Computed values

| formula | space group | system | experiment | functional | remark | result |
|---|---|---|---|---|---|---|
| Ag₂SeBr₆ | Fm-3m, #225 | - | - | DFT (LDA) | - | hole mass (harmonic mean over directions) 0.962 m_e |
| CdZnTe₂ | Cm, #8 | (001)-plane biaxial strain: +1.5% | - | DFT (PBEsol) | - | hole mass (harmonic mean over directions) 0.199 m_e; energy relative to the unstrained cell 2.483 meV/atom; mean in-plane stress, positive in tension 0.923 GPa |
| CuPt-type InAlP₂ | - | - | - | DFT (r2SCAN) | - | mean electron mass 0.34 electron masses |
| PbHfMoO₆ | F-43m, #216 | - | - | DFT (PBEsol) | - | volume 13.9 Å³ per atom |
| In₅N₂P₃ | Cm, #8 | (11-20)-plane biaxial strain: -2% | - | BLYP | - | density of states within about 0.2 eV of the Fermi level 0.076 states/eV per atom |
| TiTaNbN₃ | I4mm, #107 | - | TiTaNbN3 (alloy, Fm-3m): Debye temperature = 673 K (calorimetric, T^3 term of low-temperature heat capacity) | SevenNet-l3i5 (machine-learned potential) | - | elastic constant C44 48.54 GPa; Poisson's ratio (Hill average) 0.382; longitudinal speed of sound in a polycrystal 6.565 km/s; transverse speed of sound in a polycrystal 2.868 km/s; elastic Debye temperature 440.4 K |
| Co₈Si₃Ge | Pm, #6 | spin-restricted | - | DFT (PBEsol) | - | density of states within about 0.4 eV of the Fermi level 1.089 states/eV per atom |
| GeSi₅C₆ | P3m1, #156 | - | - | DFT (PBEsol) | - | density 3.697 g/cm³; mean distance to the nearest neighbour 1.896 Å; lattice constant a 3.111 Å; lattice constant c 15.28 Å; mean distance from the Ge site to its 4 nearest neighbours 1.948 Å |
| NaMgAs | P4/nmm, #129 | +1.5% [001] uniaxial strain | - | DFT (PBE) | - | mean transverse strain -0.329 % |
| In₃Ga₂As₂Sb₃ | Cm, #8 | -0.75% [100] uniaxial strain | - | DFT (PBEsol) | - | lattice constant a 14.42 Å; lattice constant b 4.370 Å; lattice constant c 10.70 Å; density 5.659 g/cm³; mean distance to the nearest neighbour 2.587 Å; shortest distance from As to its first shell of neighbours 2.472 Å |
| Ir₃Si | Pm-3m, #221 | - | - | DFT (r2SCAN) | - | lowest optical phonon at the zone centre (negative if imaginary) 61.72 cm⁻¹ |
| WMoSe₄ | - | 2D form | - | DFT (LDA) | - | electron affinity 3.94 eV |
| ZnAl | R-3m, #166 | - | - | DFT (PBE) | - | density 4.822 g/cm³; mean distance to the nearest neighbour 2.818 Å; lattice constant a 2.818 Å; lattice constant c 13.88 Å; shortest distance from Zn to another atom 2.818 Å |
| W₂S₃Se | P3m1, #156 | +3% [11-20] uniaxial strain | - | HSE06@PBE | - | theoretical band gap 1.25 eV |
| ZnHg3S4 | Cm | on the lattice of ZnCd3S4 | - | DFT (PBEsol) | - | mean distance to the nearest neighbour 2.413 Å; mean distance from the Hg site to its 4 nearest neighbours 2.519 Å |
| BaNa2S2 | P-3m1 | - | - | DFT (PBE) | - | lowest optical phonon at the zone centre (negative if imaginary) 96.36 cm⁻¹ |
| CaZr2Pb2 | P4/nmm | - | - | MACE-MPA-0 (machine-learned potential) | - | shear modulus (Hill average) 16.98 GPa; Young's modulus (Hill average) 45.98 GPa; elastic constant C11 57.21 GPa; elastic constant C12 52.99 GPa; elastic constant C13 38.54 GPa; elastic constant C33 102.9 GPa |
| HgTe | P63mc | - | HgTe (zinc blende, F-43m): highest zone-centre phonon = 116 cm⁻¹ (film, 1.5 K, resonant Raman scattering) | DFT (PBEsol) | without LO-TO splitting | top optical phonon 136 cm⁻¹ |
| Zn₄SeS₃ | P-43m, #215 | - | - | PBEsol+D3(BJ) | - | shear modulus (Hill average) 32.87 GPa; Young's modulus (Hill average) 86.84 GPa; elastic constant C11 107.2 GPa; elastic constant C12 67.74 GPa; elastic constant C44 46.27 GPa |
| IrCo₂Ni | P4/mmm, #123 | at 4 GPa | - | DFT (PBE) | doubtful | net moment 0.98 μB per atom |
| Mg₃MnO₄ | Pm-3m, #221 | - | - | DFT (PBEsol) | doubtful | theoretical band gap 1.11 eV |
| Ni₅Te₈ | P-3m1, #164 | - | - | PET-OMat-S (machine-learned potential) | - | volume 21.6 Å³ per atom |
| NiCu₅ | C2/m, #12 | (001)-plane biaxial strain: +2% | - | TPSS | - | theoretical band gap 0.00 eV |
| La₃Ge₇ | Cmmm, #65 | - | - | PET-MAD-S 1.6 (machine-learned potential) | - | lowest optical phonon at the zone centre (negative if imaginary) -91.92 cm⁻¹ |
| Cu₃Rh | R-3m, #166 | - | - | DFT (LDA) | doubtful: it includes the strain energy of another functional's geometry | energy of formation 0.11 eV per atom |
| Pb₂ZrHfO₆ | P4mm, #99 | - | - | RPBE | - | volume 15.1 Å³ per atom |
| CuZnO₂ | P-4m2, #115 | (001)-plane biaxial strain: +1% | - | DFT (PBE) | - | density of states within about 0.2 eV of the Fermi level 0.661 states/eV per atom |
| Sr4PtO6 | R-3c | - | - | DFT (r2SCAN) | doubtful: it includes the strain energy of another functional's geometry | energy of formation -2.52 eV per atom |
| ZrW₃Si₈ | Amm2, #38 | - | - | DFT (PBE) | - | volume 14.9 Å³ per atom |
| Cs₂CaSnBr₆ | P4/mmm, #123 | at 1 GPa | - | DFT (PBE) | - | lattice constant a 5.756 Å; lattice constant c 11.51 Å; density 3.936 g/cm³; mean distance to the nearest neighbour 3.097 Å; shortest distance from Sn to its first shell of neighbours 2.878 Å; longest distance from Sn to its first shell of neighbours 2.927 Å |
| hexagonal Ge₂Sb₂Te₅ | - | (0001)-plane biaxial strain: -2% | - | rev-vdW-DF2 | - | strain normal to the (0001) plane 2.021 % |
| rutile HfO₂ | - | - | - | WC | doubtful: it includes the strain energy of another functional's geometry | energy relative to the fluorite structure -10.70 meV/atom |